{"formula": "Al3AsSb2", "sg": "No. 44", "xc": "DFT-LDA", "volume [A^3/atom]": 27}
{"formula": "beta-Ge3N4(0001)", "case": "7.7 Å film", "xc": "DFT-LDA", "surface formation energy [J/m²]": 2.4}
{"formula": "zinc-blende AlAs", "sg": "No. 216", "xc": "RPBE", "volume [A^3/atom]": 24, "measured": "volume = 22.67 Å³/atom (diffraction)"}
{"formula": "D023 Al3Zr(100)", "sg": "No. 139", "case": "4.0 Å film", "xc": "DFT (r2SCAN)", "electronic DOS in a window of about ±0.2 eV centered on the Fermi energy [states/eV per atom]": 0.568}
{"formula": "ordered In0.6Al0.2Ga0.2As0.2Sb0.8", "sg": "No. 8", "xc": "DFT-LDA", "excess enthalpy over a mechanical mixture of Cm In3Al2AsSb4 and Cm In3Ga2AsSb4 [meV/atom]": -6.109}
{"formula": "ordered TiSi0.5Ge0.5", "sg": "No. 47", "xc": "AM05", "electronic DOS in a window of about ±0.4 eV centered on the Fermi energy [states/eV per atom]": 0.635}
{"formula": "Cu2P2Zr(0001)", "sg": "No. 164", "case": "12.2 Å film", "xc": "DFT-LDA", "electronic DOS in a window of about ±0.2 eV centered on the Fermi energy [states/eV per atom]": 0.187}
{"formula": "Ca3Cl2Cu2O4(101)", "sg": "No. 139", "case": "11.5 Å film", "xc": "SevenNet-l3i5 (machine-learned potential)", "surface formation energy [J/m²]": 0.7}
{"formula": "Cu2GeSe3", "sg": "Cc", "case": "neutral Cu vacancy (site 1 of 2), 36-atom cell, from the pure elements", "xc": "DFT (PBE)", "defect formation energy [eV]": 0.3}
{"formula": "CdPb2S2Se(10-10)", "sg": "No. 164", "case": "14.2 Å film", "xc": "DFT-LDA", "valence band maximum below the vacuum level [eV]": 5.0}
{"formula": "ordered Hf0.4Ti0.6N", "sg": "No. 71", "xc": "DFT (PBEsol)", "electronic DOS in a window of about ±0.4 eV centered on the Fermi energy [states/eV per atom]": 0.382}
{"formula": "CPb3Si2", "sg": "No. 119", "xc": "MACE-MPA-0 (machine-learned potential)", "formation energy from the elements [eV/atom]": 0.8}